Computed values

With SevenNet-0 (machine-learned potential), we obtain for fluorite-type Al₂Cu a shear modulus (Hill average) of 31.12 GPa, a Young's modulus (Hill average) of 84.99 GPa, an elastic constant C11 of 146.4 GPa, an elastic constant C12 of 84.93 GPa, an elastic constant C44 of 31.36 GPa and a Poisson's ratio (Hill average) of 0.366. Experiment gives Al2Cu (I4/mcm) a shear modulus of 41.4 GPa (4.2 K, ultrasonic pulse-echo) and a Poisson's ratio of 0.34 (4.2 K, ultrasonic pulse-echo). Experiment gives Al2Cu (body-centred tetragonal, I4/mcm) a Young's modulus of 105 GPa.
Calculations on rock-salt FNa (+2% isotropic strain within the (111) plane) with PBE yield a lattice constant a of 4.738 Å, a density of 2.624 g/cm³, a mean distance to the nearest neighbour of 2.369 Å, a shortest distance from Na to its first shell of neighbours of 2.369 Å, a longest distance from Na to its first shell of neighbours of 2.369 Å and a strain normal to the (111) plane of -1.385 %. As measured, unstrained FNa (cubic, Fm-3m) has a density of 2.79 g/cm³ (single crystal, 298 K). As measured, unstrained FNa (villiaumite, rock salt, Fm-3m) has a = 4.634 Å (298 K, X-ray diffraction).
Calculations on GdIn₈Mn₄ (space group I4/mmm) with PBE+U yield a largest spin moment on one atom of 7.020 μB.
Calculations on FeO₃Sc (space group R32) (constrained to the FeAlO₃ lattice) with PBEsol yield a density of states within about 0.2 eV of the Fermi level of 0.522 states/eV per atom, a spin polarisation near the Fermi level of -100 % and a largest spin moment on one atom of 0.822 μB. Measurements on unstrained FeO3Sc (R3c) find an ordered moment of 3.71 μB (for Fe, roughly, at 5 K).
Calculations on Mg₆S₃Se₂Te (space group P4/mmm) with PBE yield a mean electron effective mass of 0.32 m_e.
With PBEsol, we obtain for C₅HfSi₄ (space group I4̄) a lowest optical phonon at the zone centre (negative if imaginary) of 200.2 cm⁻¹, a mean electronic relative permittivity of 9.590 and a long-wavelength refractive index (mean over directions) of 3.097.
With LDA, we obtain for O₅Ta₂ (space group I4/mmm) (remark: doubtful: it includes the strain energy of another functional's geometry) a formation energy of -2.98 eV/atom. As measured, O5Ta2 (phase not stated) has a formation enthalpy of -2040 kJ/mol, or -3.02 eV/atom (298 K).
With PW91, we obtain for alpha-Ge₂Mo a density of states within about 0.4 eV of the Fermi level of 0.153 states/eV per atom.
Calculations on AgClS₄ (space group I4₁/amd) with PBEsol (remark: doubtful: the cell's symmetry or starting geometry may have kept it from a lower structure) yield a volume of 23.7 Å³/atom.
Calculations on PdSi₄Ti₃ (space group Pm) (+1% isotropic strain within the (001) plane) with r2SCAN yield a lattice constant a of 4.989 Å, a lattice constant b of 3.705 Å, a lattice constant c of 6.453 Å, a density of 5.044 g/cm³, a mean distance to the nearest neighbour of 2.482 Å and a shortest distance from Pd to its first shell of neighbours of 2.504 Å.
With PBEsol, we obtain for MnNi₉Pt₂ (space group P4/mmm) (remark: doubtful: it includes the strain energy of another functional's geometry) a formation energy of -0.05 eV/atom.
With PBE, we obtain for O₆Pb₂SnTi (space group R3m) (-1% isotropic strain within the (0001) plane) a strain normal to the (0001) plane of 0.637 %.
Calculations on Ga5P4As (space group I-4m2) with GFN1-xTB (tight binding) yield a lowest optical phonon at the zone centre (negative if imaginary) of 60.48 cm⁻¹.
Calculations on ordered Mg₀.₂₅Cd₀.₅Zn₀.₂₅Te (space group I4̄) (biaxially strained by +1% in the (001) plane, cell otherwise fixed) with HSE06@PBE yield a calculated band gap of 1.71 eV.
Calculations on CsCl-type AgLi (space group Pm3̄m) (uniaxial strain ε = +1% along [110]) with vdW-DF-C09 yield a lowest optical phonon at the zone centre (negative if imaginary) of 341.3 cm⁻¹.
With PBEsol, we obtain for LaO₃Y (space group P3m1) (+1.5% uniaxial deformation along [0001], cell otherwise fixed) (remark: without LO-TO splitting) a highest zone-center phonon frequency of 487 cm-1.
With PET-OMat-S (machine-learned potential), we obtain for hexagonal-diamond Ge (space group P63/mmc) (+1.2% biaxial strain in the (10-10) plane) (remark: without LO-TO splitting) a highest zone-center phonon frequency of 272 cm-1. Measurements on unstrained Ge (4-layer polytype, P63/mmc) find a highest zone-centre phonon of 299 cm⁻¹ (powder, Raman).
Calculations on ordered Hf₀.₄Zr₀.₆N (space group R3̄m) (uniaxial strain ε = +0.5% along [010]) with PET-OMAD-S (machine-learned potential) yield a volume of 11.6 Å³/atom.
Calculations on HfTiS4 (space group P21/m) with MACE-MPA-0 (machine-learned potential) yield a formation energy of -1.31 eV/atom.
Calculations on an ultrathin sheet of AgBP₂S₆ (biaxial strain ε_∥ = +0.75%) with PBEsol yield a mean electron effective mass of 0.66 m_e.
With LDA, we obtain for Co₆FeMn (space group P4/mmm) (-2.4% uniaxial deformation along [110], cell otherwise fixed) a net magnetic moment of 0.52 μB/atom.
With PBE+U, we obtain for Rb2NiV2O7 (space group P21212) a lattice constant a of 8.569 Å, a lattice constant b of 8.788 Å and a lattice constant c of 5.947 Å.
With LDA, we obtain for HfSe₆Zr₂ (space group Immm) a formation energy of -1.04 eV/atom.
With PBEsol, we obtain for T2-Al₂C₂Mg (+1.2% isotropic strain within the (0001) plane) a strain normal to the (0001) plane of -0.510 %.